{"compound": "CaHOF", "space_group": "R3m", "system": "-0.8% biaxial strain in the (0001) plane", "method": "optB88-vdW", "volume [Å³ per atom]": 14}
{"compound": "Sn₂Te", "space_group": "P6₃/mmc", "method": "DFT-PBEsol", "density of states within about 0.2 eV of the Fermi level [states/eV per atom]": 0.459, "Drude plasma energy (mean over directions) [eV]": 6.224, "Drude plasma energy (in the basal plane) [eV]": 6.526, "Drude plasma energy (along c) [eV]": 5.571, "resistivity times mean free path, ρλ (mean over directions) [10⁻¹⁶ Ω m²]": 13.82, "resistivity times mean free path, ρλ (in the basal plane) [10⁻¹⁶ Ω m²]": 12.34}
{"compound": "InGaAlVAs₄", "space_group": "Pm", "system": "+2.4% uniaxial strain along [100], other dimensions held", "method": "hybrid DFT (HSE06)", "largest spin moment on one atom [μB]": 2.001, "energy relative to the unstrained cell [meV/atom]": 4.825, "uniaxial stress, positive in tension [GPa]": 2.600}
{"compound": "CdI2-type ZrSe₂", "method": "DFT (LDA)", "computed smallest direct gap [eV]": 0.970, "lab value": "smallest direct gap 1.61 eV"}
{"compound": "Ba₂ZrHfO₆", "space_group": "P4/mmm", "method": "hybrid DFT (HSE06)", "computed smallest direct gap [eV]": 5.061}
{"compound": "In₃PAsSb", "space_group": "Cm", "method": "DFT (r2SCAN)", "lattice constant a [Å]": 22.73, "lattice constant b [Å]": 4.378, "lattice constant c [Å]": 7.595, "density [g/cm³]": 5.329, "mean distance to the nearest neighbour [Å]": 2.627, "β of the conventional cell [°]": 109.4}
{"compound": "Ag₂Al", "space_group": "Cmc2₁", "method": "DFT-PBEsol", "volume [Å³ per atom]": 17}
{"compound": "SnMg₃O₄", "space_group": "P4̄m2", "method": "MACE-MPA-0 (machine-learned potential)", "remark": "without LO-TO splitting", "highest zone-center phonon frequency [cm⁻¹]": 553}
{"compound": "YNiSiN", "space_group": "P4/nmm", "method": "SevenNet-l3i5 (machine-learned potential)", "volume [Å³ per atom]": 14}
{"compound": "MgGa₂", "space_group": "R3̄m", "method": "SevenNet-0 (machine-learned potential)", "volume [Å³ per atom]": 22, "lab value": "MgGa2 (P63/mmc): volume 19.01 Å³/atom (diffraction)"}
{"compound": "Zn2Cd4SeTe5", "space_group": "P3m1", "system": "+1.5% biaxial strain in the (0001) plane", "method": "BEEF-vdW", "energy relative to the unstrained cell [meV/atom]": 2.665, "mean in-plane stress, positive in tension [GPa]": 0.950}
{"compound": "RbBe2F5", "space_group": "C2", "method": "DFT (LDA)", "computed band gap [eV]": 6.9}
{"compound": "GaAl₃As₂BiSb", "space_group": "Cm", "method": "DFT (r2SCAN)", "computed smallest direct gap [eV]": 0.448}
{"compound": "LuZnGa2", "space_group": "P4/mmm", "method": "DFT-PBEsol", "computed band gap [eV]": 0.0}
{"compound": "Sr₂Rh₃Al", "space_group": "R3̄m", "system": "on the lattice of Ca2Rh3Al", "method": "DFT (r2SCAN)", "resistivity times mean free path, ρλ (along c) [10⁻¹⁶ Ω m²]": 16.57}
{"compound": "Ca2SnSe2S", "space_group": "Imm2", "method": "rSCAN", "mean electron effective mass [electron masses]": 0.16}
{"compound": "L12 Ni3Co", "space_group": "Pm-3m", "method": "SOGGA", "density of states within about 0.2 eV of the Fermi level [states/eV per atom]": 1.506, "mean Fermi velocity [10⁵ m/s]": 2.213, "spin polarisation near the Fermi level [%]": -78.94, "largest spin moment on one atom [μB]": 1.672, "lab value": "Ni3Co (Fm-3m): ordered moment 1.9 μB (for Co, neutron diffraction)"}
{"compound": "Ca₂Ta₂O₇", "space_group": "C2/m", "method": "HSE06+BSE", "binding energy of the lowest direct exciton [eV]": 1.648, "energy of the lowest bright exciton [eV]": 4.867, "refractive index at 589 nm with excitons": 1.926}
{"compound": "cubic TiAl₃", "system": "+1% biaxial strain in the (001) plane", "method": "hybrid DFT (HSE06)", "volume [Å³ per atom]": 16}
{"compound": "Cs2PoI6", "space_group": "I4/m", "method": "hybrid DFT (HSE06)", "computed smallest direct gap [eV]": 2.348}
{"compound": "Si₃Ge₂Sn", "space_group": "I4̄m2", "system": "-3.6% uniaxial strain along [001], other dimensions held", "method": "PET-MAD-S 1.6 (machine-learned potential)", "energy relative to the unstrained cell [meV/atom]": 10.66, "uniaxial stress, positive in tension [GPa]": -4.173}
{"compound": "V₂CuC", "space_group": "R3̄m", "system": "on the lattice of V2RhC", "method": "DFT-PBEsol", "density of states within about 0.2 eV of the Fermi level [states/eV per atom]": 0.726, "mean Fermi velocity [10⁵ m/s]": 2.869, "Drude plasma energy (mean over directions) [eV]": 4.101, "Drude plasma energy (in the basal plane) [eV]": 4.153, "Drude plasma energy (along c) [eV]": 3.996, "resistivity times mean free path, ρλ (mean over directions) [10⁻¹⁶ Ω m²]": 10.02}
{"compound": "In₂NP", "space_group": "P3m1", "method": "PBE0", "computed band gap [eV]": 0.4}
{"compound": "LaIrGa3", "space_group": "I4mm", "system": "on the lattice of LaNiGa3", "method": "AM05", "density of states within about 0.2 eV of the Fermi level [states/eV per atom]": 0.558}
{"compound": "Pb6CdTe7", "space_group": "I4/mmm", "method": "r2SCAN-L", "hole mass (harmonic mean over directions) [m_e]": 0.269}
{"compound": "La₃Au₃SbP₂H₃", "space_group": "R3", "system": "on the lattice of La3Au3SbAs2H3", "method": "PET-OMAD-S (machine-learned potential)", "lowest optical phonon at the zone centre (negative if imaginary) [cm⁻¹]": 54.14}
{"compound": "Mg2ZrN2", "space_group": "P-3m1", "system": "-2% uniaxial strain along [0001]", "method": "DFT-PBEsol", "remark": "without LO-TO splitting", "highest zone-center phonon frequency [cm⁻¹]": 484}
{"compound": "Li₃LuBr₆", "space_group": "R3", "method": "SevenNet-l3i5 (machine-learned potential)", "remark": "without LO-TO splitting", "highest zone-center phonon frequency [cm⁻¹]": 238}
{"compound": "BaZrN₂O₈", "space_group": "P3̄m1", "method": "DFT-PBEsol", "volume [Å³ per atom]": 13}
{"compound": "wurtzite InN", "method": "HSE12s", "computed band gap [eV]": 0.8, "lab value": "band gap 0.7 eV (wurtzite, 298 K, approximate)"}
{"compound": "In₂CO", "space_group": "R3̄m", "method": "r2SCAN+rVV10", "volume [Å³ per atom]": 15}
{"compound": "IrB", "space_group": "Pnma", "method": "HISS", "computed band gap [eV]": 0.0}